{"formula": "Bi5NbO8(AsO4)2", "sg": "P2", "xc": "r²SCAN+rVV10", "formation enthalpy [eV atom⁻¹]": -1.61}
{"formula": "MgAuGa", "sg": "P-62m", "xc": "r2SCAN", "formation enthalpy [eV atom⁻¹]": -0.45}
{"formula": "LiPdH", "sg": "P4/mmm", "xc": "r2SCAN", "formation enthalpy [eV atom⁻¹]": -0.40}
{"formula": "SnICl", "sg": "P63mc", "xc": "r2SCAN", "formation enthalpy [eV atom⁻¹]": -0.80}
{"formula": "ThAuPb", "sg": "F-43m", "xc": "r2SCAN", "formation enthalpy [eV atom⁻¹]": -0.55}
{"formula": "Ba2InO3F", "sg": "P4/nmm", "xc": "r2SCAN", "formation enthalpy [eV atom⁻¹]": -2.81}
{"formula": "Ca3NdNi4", "sg": "Pm", "xc": "r2SCAN", "formation enthalpy [eV atom⁻¹]": -0.12}
{"formula": "La3SbS3", "sg": "Cc", "xc": "r2SCAN", "formation enthalpy [eV atom⁻¹]": -2.18}
{"formula": "KCu2S2", "sg": "I4/mmm", "xc": "PBE", "formation enthalpy [eV atom⁻¹]": -0.57}
{"formula": "beta-WB", "sg": "Cmcm", "xc": "r2SCAN", "formation enthalpy [eV atom⁻¹]": -0.36, "lab value": "WB (I41/amd): formation enthalpy -17 kcal/mol (298 K)"}
{"formula": "PuPd2Si2", "sg": "I4/mmm", "xc": "r2SCAN", "formation enthalpy [eV atom⁻¹]": -0.84}
{"formula": "MgNb2O6", "sg": "P-31m", "xc": "r2SCAN", "formation enthalpy [eV atom⁻¹]": -2.89, "lab value": "MgNb2O6 (Pbcn): formation enthalpy -2576 kJ/mol (powder, DSC heat of reaction of MgO with Nb2O5)"}
{"formula": "BaAu", "sg": "Pnma", "xc": "PBE", "formation enthalpy [eV atom⁻¹]": -0.75}
{"formula": "Na5CaDy3Cl16", "sg": "P2", "xc": "r²SCAN+rVV10", "formation enthalpy [eV atom⁻¹]": -2.46}
{"formula": "Nb2CCl2", "sg": "R-3m", "xc": "rev-vdW-DF2", "formation enthalpy [eV atom⁻¹]": -1.15}
{"formula": "Zr2BeAs2", "sg": "P-6m2", "xc": "PBE", "formation enthalpy [eV atom⁻¹]": -0.85}
{"formula": "Li8Pd5H7", "sg": "I4mm", "case": "no spin", "xc": "r2SCAN", "formation enthalpy [eV atom⁻¹]": -0.44}
{"formula": "YNiSn", "sg": "Pnma", "xc": "r2SCAN", "formation enthalpy [eV atom⁻¹]": -0.71}
{"formula": "NaScTiO4", "sg": "Pnma", "xc": "r2SCAN", "formation enthalpy [eV atom⁻¹]": -3.23}
{"formula": "Li2PbZnO4", "sg": "P2/m", "xc": "r²SCAN+rVV10", "formation enthalpy [eV atom⁻¹]": -1.60}
{"formula": "PdP2", "sg": "C2/c", "xc": "HSE06+D3", "formation enthalpy [eV atom⁻¹]": -0.58}
{"formula": "TiCd", "sg": "P4/nmm", "xc": "PBE", "formation enthalpy [eV atom⁻¹]": -0.06}
{"formula": "La2Rh2Ga", "sg": "C2/c", "xc": "r2SCAN", "formation enthalpy [eV atom⁻¹]": -0.85}
{"formula": "ScWC2", "sg": "R-3m", "xc": "r2SCAN", "formation enthalpy [eV atom⁻¹]": -0.48}
{"formula": "ScNiSn", "sg": "F-43m", "xc": "r2SCAN", "formation enthalpy [eV atom⁻¹]": -0.65}
{"formula": "NaZr4Se5", "sg": "R3m", "xc": "r2SCAN", "formation enthalpy [eV atom⁻¹]": -1.53}
{"formula": "RhTaO4", "sg": "Cmmm", "xc": "r2SCAN", "formation enthalpy [eV atom⁻¹]": -2.14}
{"formula": "Sc2SiI2", "sg": "R-3m", "xc": "optB86b-vdW", "formation enthalpy [eV atom⁻¹]": -1.06}
{"formula": "CeCo2Ge2", "sg": "I4/mmm", "case": "NM calculation", "xc": "r2SCAN", "formation enthalpy [eV atom⁻¹]": -0.48}
{"formula": "Rb2AgCl3", "sg": "Pnma", "xc": "r²SCAN+rVV10", "formation enthalpy [eV atom⁻¹]": -1.75}
{"formula": "La2PaPO4", "sg": "R-3m", "xc": "r2SCAN", "formation enthalpy [eV atom⁻¹]": -3.41}
{"formula": "LaMgSi", "sg": "P63/mmc", "xc": "r2SCAN", "formation enthalpy [eV atom⁻¹]": -0.52}